## BaCu2Sn2 (P4/nmm)
PET-OMat-S (machine-learned potential) results
ΔE_f: -0.34 eV atom⁻¹

## CaMgPH (R-3m), biaxial ε_∥ = -1%, (0001) plane
DFT-PBEsol results
cell volume per atom: 17.9 Å³ per atom

## MnFeGe2 (P4/mmm), biaxial ε_∥ = -2.25%, (100) plane
DFT-r2SCAN results
remark: doubtful: this method may have relaxed the cell to another structure than the given one
cell volume per atom: 14.9 Å³ per atom

## Si4Se5S (C2/m)
optB86b-vdW results
electronic DOS in a window of about ±0.2 eV centered on the Fermi energy: 0.256 states/eV per atom

## BiF3 (P6_3/mmc), under an applied pressure of 5 GPa
r2SCANh results
strong-absorption onset (α = 10 μm⁻¹): 6.838 eV
spectral reflectance at 589 nm: 9.196 %
real part of the complex refractive index at 589 nm: 1.871
optical constant k at λ = 589 nm: 0.000
real part of the complex refractive index at 193 nm: 2.495
optical constant k at λ = 193 nm: 0.000
experiment: BiF3 (phase not stated) at ambient pressure: refractive index 1.74 (at 589 nm)

## B6As5Sb (Pm)
PET-OMat-S (machine-learned potential) results
remark: without LO-TO splitting
ω_max(Γ): 713 cm⁻¹

## HfPdCu (I4mm), -1.5% biaxial strain in (110), no Poisson relaxation
WC results
electronic DOS in a window of about ±0.2 eV centered on the Fermi energy: 0.397 states/eV per atom
Fermi velocity averaged over the Fermi surface: 4.937 10⁵ m/s

## NiCo2Pd (P3m1)
rMS-RPBEl results
remark: doubtful: it includes the strain energy of another functional's geometry
ΔE_f: 0.05 eV atom⁻¹

## BaLa5S8 (I-4)
SevenNet-0 (machine-learned potential) results
Hill shear modulus: 19.63 GPa
VRH Young's modulus: 53.50 GPa
elastic modulus C11: 102.1 GPa
elastic modulus C12: 46.99 GPa
elastic modulus C13: 44.56 GPa
elastic modulus C33: 108.5 GPa

## La5P4As (Immm)
MS-B86bl results
electronic DOS in a window of about ±0.2 eV centered on the Fermi energy: 0.050 states/eV per atom

## YAu2Al (Fm-3m)
DFT-r2SCAN results
cell volume per atom: 19.6 Å³ per atom

## K2NiF4-type Ca2GeO4 (I4/mmm), +1.5% biaxial strain in the (100) plane
WC results
reciprocal of the direction-averaged inverse hole effective mass: 1.272 m₀

## InGa2TeSe2, free-standing 2D crystal, uniaxial strain ε_yy = +3%, y in-plane and ⊥ shortest lattice vector
DFT-PBEsol results
remark: doubtful
VBM depth below vacuum: 5.14 eV

## dimorphite (As4S3) (Pnma), at 1 GPa
PBE0 results
calculated lowest direct bandgap: 3.337 eV

## TiRu6Si5 (Cmmm), under uniaxial strain of -1% in the [010] direction
DFT-HSE06 results
cell volume per atom: 12.4 Å³ per atom

## MgNbCu2 (Fm-3m)
PET-OMat-S (machine-learned potential) results
min. optical phonon freq. at Γ (imag. as negative): 132.2 cm⁻¹

## Al2Ge3 (Fmmm)
TM results
remark: doubtful: it includes the strain energy of another functional's geometry
ΔE_f: 0.15 eV atom⁻¹

## BaLa2Pt (R-3m)
DFT-r2SCAN results
cell volume per atom: 41.9 Å³ per atom

## ZrMnPd6 (P4/mmm), lattice fixed to that of TaMnPd6
OFR2 results
electronic DOS in a window of about ±0.2 eV centered on the Fermi energy: 0.570 states/eV per atom
spin polarization near the Fermi level: 0.22 %
highest spin magnetic moment among all atomic sites: 3.979 Bohr magnetons

## AuI (Cmcm)
HSE06+D3(BJ) results
bulk modulus K: 17 GPa
experiment: AuI (P42/ncm): bulk modulus 18.1 GPa (295 K, synchrotron powder XRD in a diamond-anvil cell to 3.3 GPa)

## CuNiO2 (R-3m)
RPA@r2SCAN results
ΔE_f: -0.83 eV atom⁻¹

## CaTeF6 (C2/m)
HSE12 results
calculated band gap: 6.13 eV

## V2Sn3S6Se4 (P3m1), under uniaxial strain of +3% in the [11-20] direction
r2SCAN+D3(BJ) results
strain averaged over the two transverse directions: -0.979 %

## HfMn2As2 (I4/mmm), biaxial ε_∥ = +0.5%, (110) plane
DFT-r2SCAN results
cell volume per atom: 14.8 Å³ per atom